DFT results

At the PBEsol level, AgLaO2 (R-3m) (at 10 GPa) (remark: without LO-TO splitting) shows a maximum zone-center phonon frequency (no LO-TO splitting) of 644 cm⁻¹.
At the EAM (force field) level, Ni3Fe (R-3m) shows a volume of 11.1 A^3/atom. In experiments on Ni3Fe (Pm-3m), the volume is 11.14 Å³/atom (diffraction).
According to HSE06@PBE, CsGeI3 (cesium germanium triiodide) (P4/mbm) (remark: doubtful: differences from other cells or methods may come from unequal k-meshes, smearings or other settings) has a calculated electronic band gap of 1.01 eV. Experimentally, CsGeI3 (perovskite) has a band gap of 1.6 eV.
At the PBEsol+D3(BJ) level, delafossite CuInO2 (R-3m) (+1.6% biaxial strain in the (11-20) plane) shows an energy relative to the unstrained structure of 5.118 meV per atom.
According to LDA, CaSnH4 (P-6m2) has a ΔEf of -0.16 eV atom⁻¹.
According to WC, ordered Ge0.2Si0.8C (R3m) (on the lattice of SnSi4C5) has a calculated electronic band gap of 1.84 eV.
At the PET-OMat-S (machine-learned potential) level, TaV4WC6 (P-6) (+0.8% biaxial strain in the (0001) plane) shows a volume of 10.0 A^3/atom.
At the HSE06 level, Li5NCl2 (R-3m) (+1.5% uniaxial strain along [1-100], other dimensions held) shows a calculated electronic band gap of 3.14 eV.
According to optB88-vdW, PtTaSe4 (P2/m) (at 6 GPa) has a volume of 20.9 A^3/atom.
At the SevenNet-l3i5+D3(BJ) (machine-learned potential) level, AlScLa2O6 (R-3) (+1.6% biaxial strain in the (0001) plane, other dimensions held) shows an energy relative to the unstrained structure of 8.146 meV per atom and a mean in-plane stress σ∥ (positive = tensile) of 6.534 GPa.
At the PET-OMat-S (machine-learned potential) level, Ru6MoNb (P4/mmm) (+3% biaxial strain in the (001) plane, other dimensions held) shows an energy relative to the unstrained structure of 44.40 meV per atom and a mean in-plane stress σ∥ (positive = tensile) of 15.29 GPa.
According to r²SCAN, hexagonal indium(III) nitride (+0.75% uniaxial strain along [1-100]) (remark: without LO-TO splitting) has a maximum zone-center phonon frequency (no LO-TO splitting) of 569 cm⁻¹. Experimentally, InN (F-43m) has a highest zone-centre phonon of 457 cm⁻¹ (film, Raman scattering).
According to r²SCAN+rVV10, Ta2Se5 (Cmmm) has a DOS near EF (about ±0.2 eV) of 0.569 states/eV per atom.
According to Stillinger-Weber (force field), Cd3HgSTe3 (Pm) has a lowest optical-branch frequency at the BZ center (negative for an imaginary mode) of 53.45 cm⁻¹.
According to PBE, SiC (silicon carbide) (P63/mmc) has a DOS near EF (about ±0.2 eV) of 0.120 states/eV per atom and a ΔE (vs. P63mc phase) of 784.1 meV per atom.
At the HSE06@PBE level, RbCs2I3 (I4/mmm) (+1.5% uniaxial strain along [001]) shows a calculated electronic band gap of 4.83 eV.